First-principles data

With DFT (PBEsol), we obtain for Pd₈AgZn₂ (C2/m) (remark: without LO-TO splitting) a maximum zone-center phonon frequency (no LO-TO splitting) of 220 cm^-1. Calculations on potassium metathioborate (R3̄c) with HSE06 hybrid DFT yield a unit-cell parameter a of 15.70 angstrom and a unit-cell parameter c of 8.649 angstrom. In the lab, KBS2 (R-3c) shows a = 15.52, c = 8.424 Å (diffraction). Calculations on the (11-20) surface of BeCdHgS3 (P3m1) (5.8 Å film) with r2SCAN meta-GGA yield an ionization energy of 6.14 eV. With r2SCAN meta-GGA, we obtain for a Sc₃Ir₂Zn(110) slab (P4/mmm) (thickness t = 4.5 Å) a vacuum work function of 3.58 eV. Calculations on ordered Ge₀.₆Si₀.₄ (I4₁/amd) with PET-OMat-S (machine-learned potential) yield an atomic volume of 22.3 A^3/atom. With optB86b-vdW, we obtain for Ir substituting for Nb in CrB-type NbB (Cmcm) (1 in 14) a density of states within about 0.4 eV of the Fermi energy of 0.332 states/eV per atom. Calculations on a neutral Se-on-Sb antisite in a sheet of Bi4Sb2SeTe8 (30-atom cell) with DFT-LDA (remark: doubtful) yield a vacuum work function of 5.21 eV. Calculations on substitutional Be on the Ga site (BeGa) (site 2 of 3) in InGa₅PAs₅ (P2) (on 1 of 10 sublattice sites) with PET-OMat-S (machine-learned potential) yield an energy of substitution of 0.41 eV. Calculations on neutral Cd on the Al site (CdAl) in aluminate sodalite Cd₄Al₆O₁₂S (46-atom host supercell) with HISS yield a computed largest energy gap near the Fermi level of 3.495 eV, a total spin moment per cell of 1 μB and a largest single-site spin moment (m_max) of 0.187 μB. With HSE12s, we obtain for the neutral Al self-interstitial (Alᵢ) in CuAlGe (F4̄3m) (24-atom host supercell) a density of states within about 0.4 eV of the Fermi energy of 0.242 states/eV per atom. Calculations on KLi2AcBi2 (P-3m1) with DFT (PBEsol) yield a lowest zone-center optical phonon frequency (negative if imaginary) of 62.02 cm^-1. Calculations on monoclinic diarsenic triselenide with mTASK yield a computed largest energy gap near the Fermi level of 2.213 eV and a computed energy of the lowest unoccupied state relative to the highest occupied state of 2.213 eV. Experiment gives it an optical gap of 2.0 eV (monoclinic, single crystal, 10 K, direct-transition fit to absorption edge). Calculations on the (100) surface of Au4Ag5In (C2/m) (14.5 Å film) with r2SCAN+D3(BJ)-ATM yield a density of states within about 0.2 eV of the Fermi energy of 0.272 states/eV per atom. With DFT (PBEsol), we obtain for substitutional N on the O site (NO) (site 1 of 7) in ThTa₂O₇ (C2/m) (on 1 of 28 sublattice sites) an energy of substitution of 5.09 eV. Calculations on CoAg (P3̄m1) with TASK yield a density of states within about 0.4 eV of the Fermi energy of 0.649 states/eV per atom, an electron spin polarization in an energy window around EF of -64.63 % and a largest single-site spin moment (m_max) of 2.062 μB. Calculations on ScCoBN (P4/nmm) with HSE06 hybrid DFT yield a density of states within about 0.4 eV of the Fermi energy of 0.163 states/eV per atom.